Simulation summary

Al2SnSe in I-42d / r2SCAN / calculated energy gap: 1.37 eV
wurtzite aluminium arsenide / HSE06+D3 / calculated energy gap: 2.39 eV [experimental value: AlAs (F-43m): band gap 2.16 eV (approximate)]
LaGaTe2 in Pmc21 / HSE06 / calculated energy gap: 0.00 eV
Ca3WO6 in P21/c / HSEsol / calculated energy gap: 4.75 eV [experimental value: band gap 3.6 eV (powder, diffuse reflectance)]